When CsNa<sub>2</sub>Li<sub>3</sub>Bi<sub>2</sub> (P3m1) is calculated with HSE06, the energy of formation is -0.5 eV per atom.
We ran PBEsol+D3(BJ) on Ba3AsPS8 (P3m1) and found that its energy of formation is -1.4 eV per atom.
We ran LDA on YTi<sub>2</sub>Ir<sub>2</sub> (I4/mmm) (remark: doubtful: it includes the strain energy of another functional's geometry) and found that its energy of formation is -0.8 eV per atom.
We ran r2SCAN on ordered AgCl<sub>0.5</sub>Br<sub>0.5</sub> (I-42d) and found that its energy of formation is -0.5 eV per atom.
We ran PBEsol on Nb<sub>4</sub>GaC<sub>2</sub>P (P-6m2) and found that its energy of formation is -0.8 eV per atom.
When SrPd2As4 (I4/mmm) is calculated with OFR2, the energy of formation is -0.4 eV per atom.
When Be<sub>2</sub>Cd<sub>3</sub>SSe<sub>4</sub> (Imm2) is calculated with PBEsol, the energy of formation is -0.6 eV per atom.
When Cs<sub>2</sub>SiH<sub>2</sub>F<sub>4</sub> (C2/m) is calculated with SevenNet-l3i5 (machine-learned potential), the energy of formation is -2.2 eV per atom.
Experiment gives AuCu (P4/mmm) a formation enthalpy of -18 kJ/mol, or -0.093 eV/atom (320 K). When L11 AuCu is calculated with r2SCAN, the energy of formation is 0.0 eV per atom.
When Sr<sub>2</sub>Sn<sub>2</sub>ZnCdSb<sub>4</sub> (Cm) is calculated with HSE06 (remark: doubtful: it includes the strain energy of another functional's geometry), the energy of formation is -0.5 eV per atom.
When BaCaSn (Pnma) is calculated with HSE06, the energy of formation is -0.8 eV per atom.
When Pd<sub>8</sub>Cd<sub>7</sub>AuBi<sub>2</sub> (C2) is calculated with r2SCAN, the energy of formation is -0.3 eV per atom.
When Au<sub>3</sub>In<sub>3</sub>Sn<sub>2</sub> (Pmm2) is calculated with PBEsol, the energy of formation is 0.0 eV per atom.
We ran LDA on SrMgGe<sub>3</sub> (Cmcm) (remark: doubtful: it includes the strain energy of another functional's geometry) and found that its energy of formation is -0.4 eV per atom.
Experimentally, MgGa2 (phase not stated) has a formation enthalpy of -0.11815 eV/atom (referred to solid Mg and solid Ga). When MgGa<sub>2</sub> (P6<sub>3</sub>/mmc) is calculated with optB86b-vdW (remark: doubtful: it includes the strain energy of another functional's geometry), the energy of formation is -0.1 eV per atom.
We ran N12 on SrCuGe (P6<sub>3</sub>/mmc) (remark: doubtful: it includes the strain energy of another functional's geometry) and found that its energy of formation is -0.3 eV per atom.
We ran PET-MAD-S 1.6 (machine-learned potential) on Ir<sub>2</sub>RhAl<sub>4</sub> (P2/m) and found that its energy of formation is -0.9 eV per atom.
When InYGa (P-62m) is calculated with SCAN (remark: doubtful: it includes the strain energy of another functional's geometry), the energy of formation is -0.7 eV per atom.
When SrZn<sub>4</sub>Ge<sub>3</sub> (P4/mmm) is calculated with PBEsol, the energy of formation is -0.2 eV per atom.
When ZnHg<sub>7</sub>Se<sub>4</sub>Te<sub>4</sub> (P3m1) is calculated with PET-OMAD-S+D3(BJ) (machine-learned potential), the energy of formation is -0.1 eV per atom.
We ran SOGGA11 on InGa2Al2BAs6 (Cm) and found that its energy of formation is -0.2 eV per atom.
When Y<sub>6</sub>Cu<sub>4</sub>AgAu (I4/mmm) is calculated with vdW-DF2, the energy of formation is -0.5 eV per atom.
We ran PBEsol on Zr<sub>5</sub>NbC<sub>5</sub> (C2/m) and found that its energy of formation is -0.8 eV per atom.
When IrRhAl<sub>2</sub> (Fm-3m) is calculated with LDA (remark: doubtful: it includes the strain energy of another functional's geometry), the energy of formation is -1.0 eV per atom.